DFT results

[HSE06@PBE] NaSbTe₂ [R3̄m]: computed band gap Eg = 1.18 eV; vs measured: NaSbTe2 (alloy, Fm-3m): band gap 0.47 eV
[optB88-vdW] WTeMo₂O₁₂ [Cm], -1% equibiaxial strain in (001): energy difference ΔE with respect to the unstrained lattice = 3.013 meV atom⁻¹, ⟨σ∥⟩ (tension positive) = -3.430 GPa
[DFT-PBE] delafossite CuAlO₂ [R3̄m], under biaxial strain of +2.4% in the (0001) plane, other dimensions fixed: softest optical mode frequency at q = 0 (negative if unstable) = 152.8 cm⁻¹, mean electronic dielectric constant ε∞ = 5.384, polarization-averaged long-wavelength refractive index = 2.320, signed birefringence (nε − nω) = -0.280; vs measured: unstrained CuAlO2 (R-3m): electronic permittivity 5.1 (single crystal, in the basal plane, fit to refractive-index dispersion from interference fringes)
[PET-OMat-S (machine-learned potential)] TaSnSe2S2, sheet: formation energy = -0.49 eV/atom
[WC] TaW7 [P2/m]: DOS near EF (about ±0.2 eV) = 0.406 states/eV per atom
[HSE06+D3(BJ)] wurtzite GaN [P6₃mc], +2% equibiaxial strain in (0001): computed min. direct gap = 2.707 eV; vs measured: unstrained GaN (2H, P63mc): band gap 3.39 eV (direct)
[DFT-PBEsol] Sc₃Co₂Ge₃ [Cmcm], -2% equibiaxial strain in (001): DOS near EF (about ±0.4 eV) = 0.641 states/eV per atom, energy difference ΔE with respect to the unstrained lattice = 9.317 meV atom⁻¹, ⟨σ∥⟩ (tension positive) = -4.533 GPa
[DFT-PBEsol] Mn₂CoNi [Pmmm]: DOS near EF (about ±0.4 eV) = 1.265 states/eV per atom, maximum local spin moment = 2.053 Bohr magnetons
[PET-OMAD-S (machine-learned potential)] W2Se3S, sheet, +1.2% biaxial strain in its plane: energy difference ΔE with respect to the unstrained lattice = 4.333 meV atom⁻¹, mean normal membrane stress (tension positive) = 1.848 N/m
[DFT-PBE] ZrNiAl [P6̄2m]: mean atomic volume = 16.1 Å³/atom
[DFT-PBEsol] KMnH₃ [Pm3̄m]: softest optical mode frequency at q = 0 (negative if unstable) = 190.4 cm⁻¹
[DFT-PBEsol] CaSn [Cmcm]: mean atomic volume = 29.4 Å³/atom
[revPBE] MgSiNSb [P3m1], ε_[0001] = +2%, uniaxial (remark: without LO-TO splitting): ω_max(Γ) = 810 cm⁻¹
[DFT (LDA)] Fe₂CoNi [P4/mmm], ε_[100] = -2.25%, uniaxial: DOS at EF = 1.314 states/eV per atom, mean Fermi speed = 2.673 10⁵ m/s, spin polarization near the Fermi level = -9.36 %, maximum local spin moment = 2.349 Bohr magnetons
[DFT-PBE] chalcopyrite CuAlS2 [I-42d], +3% uniaxial strain along [100]: cell length c = 10.45 Å, mass density = 3.370 g/cc, mean distance to the closest neighbouring atom = 2.301 Å, minimum distance from Al to its nearest neighbors = 2.289 Å, distance from Al to its farthest first-shell neighbor = 2.289 Å, average Poisson strain = -1.076 %; vs measured: unstrained CuAlS2 (I-42d): density 3.45 g/cm³; unstrained CuAlS2 (chalcopyrite, I-42d): a = 5.323, c = 10.44 Å (298 K)
[DFT-PBEsol] Mg2C [Fm-3m]: mean atomic volume = 13.3 Å³/atom
[DFT-PBEsol] WMo7N8 [P-6m2], +1% uniaxial strain along [0001], other dimensions held: DOS near EF (about ±0.4 eV) = 0.402 states/eV per atom, energy difference ΔE with respect to the unstrained lattice = 2.494 meV atom⁻¹, σ (uniaxial, tension positive) = 7.966 GPa
[DFT-PBE] InAl₂N₃ [P3m1], -4.5% equibiaxial strain in (0001): computed min. direct gap = 0.832 eV
[DFT-r2SCAN] RuCo [Pm]: DOS near EF (about ±0.2 eV) = 1.191 states/eV per atom, spin polarization near the Fermi level = -24.32 %, maximum local spin moment = 1.989 Bohr magnetons
[DFT-PBEsol] BaSrF4 [P4/nmm], +1% biaxial strain in the (001) plane, other dimensions held (remark: without LO-TO splitting): ω_max(Γ) = 344 cm⁻¹
[DFT-PBE] FeBr₂, freestanding sheet, lattice fixed to that of FeCl₂: net magnetization = 1.33 μB per atom
[PBE+D3] cubic perovskite LaAlO₃, ε_[110] = -3%, uniaxial: conduction-band effective mass = 0.52 m_e
[r2SCAN+D3(BJ)] GeC [P63/mmc], at 2 GPa (remark: without LO-TO splitting): ω_max(Γ) = 883 cm⁻¹
[DFT-PBEsol] GaAlSb2 [Cm]: direction-averaged hole mass mh (harmonic mean) = 0.112 m_e